First-principles data

DFT (LDA) gives a neutral Te vacancy in Pb7Se5Te2 (space group C2/m) (42-atom cell) a computed largest gap near EF of 0.286 eV and a computed highest occupied to lowest unoccupied eigenvalue gap of 0.087 eV.
hybrid DFT (HSE06) predicts that the neutral O self-interstitial (O_i) in bismuth vanadium oxide (BiVO4) (space group Pnna) (48-atom cell, μi = μi(pure element)) has a formation enthalpy of 1.49 eV.
r2SCAN+SOC gives the (10-10) face of calcium palladium antimonide (Ca2Pd3Sb) (space group P63/mmc) (film 14.5 angstroms in thickness) a density of states within about 0.2 eV of the Fermi energy of 0.490 states/eV per atom.
PET-MAD-S 1.6 (machine-learned potential) predicts that Si on the Al site (Si_Al) (site 6 of 6) in Pt-Ni-Cu-Al compound PtNiCu2Al6 (space group P3m1) (1 of 24 replaced) has a ΔE_sub of 0.81 eV.
DFT (r2SCAN) gives a neutral P vacancy in RbTaP2O8 (space group C2/m) (36-atom cell) an average outward breathing displacement of the defect's nearest neighbours of -0.200 Å and a largest displacement magnitude among host-lattice atoms of 2.151 Å.
DFT (r2SCAN) gives Ca3LaInSnGe4 (space group Pm) an average distance from La to its 15 nearest neighbors of 3.504 Å and an average distance from Ca to its 15 nearest neighbors of 3.483 Å.
HSEsol gives a (100) film of hafnium zirconium cobalt arsenide (HfZrCoAs) (film thickness ~10 Å, plane indexed on the ordered lattice, P replacing the outermost As atoms) a density of states within about 0.2 eV of the Fermi energy of 0.468 states/eV per atom, a spin polarization around the Fermi energy of 27.15 % and a highest spin magnetic moment among all atomic sites of 0.958 μ_B.
hybrid DFT (HSE06) predicts that alpha-CoC4N6 has a computed largest gap near EF of 3.991 eV, a computed highest occupied to lowest unoccupied eigenvalue gap of 3.991 eV and a highest spin magnetic moment among all atomic sites of 0.913 μ_B. As measured, CoC4N6 (Pnnm) has an ordered moment of 2.67 μB (for Co, neutron powder diffraction).
DFT (PBEsol) predicts that a (110) film of Y-Zr-Zn compound YZrZn2 (film thickness ~7 Å, plane indexed on the ordered lattice, La replacing the outermost Y atoms) has a computed energy band gap of 0.00 eV.
hybrid DFT (HSE06) gives the Mg-Y-Sc compound MgY5Sc4 (space group P4/mmm) a computed energy band gap of 0.00 eV.
r2SCAN+SOC gives the (11-20) face of La-In compound La4In3 (space group R-3) (film 14.6 angstroms in thickness) (remark: doubtful: it includes the strain energy of another functional's geometry) a γ_surf of 0.77 J/m2.
BEEF-vdW gives the Rh-Sn compound Rh4Sn5 (space group Fmmm) a density of states within about 0.4 eV of the Fermi energy of 0.418 states/eV per atom.
DFT (PBEsol) predicts that vanadium on the Ti site in Sc-Hf-Zr-Ti compound ScHf2Zr4Ti (space group P4/mmm) (1 of 4 replaced) has a ΔE_sub of 0.74 eV.
DFT (r2SCAN) gives Y5GaGe3 (space group Cm) a volume per atom of 24.0 A^3/atom.
DFT (PBEsol) gives the (101) surface of Fe5Ir (space group P4/mmm) (10.7 Å film) a net magnetization of 2.12 μB/atom.
DFT (LDA) predicts that HfVZrCrN4 (space group Pmm2) (remark: doubtful: it includes the strain energy of another functional's geometry) has a heat of formation of -1.75 eV per atom.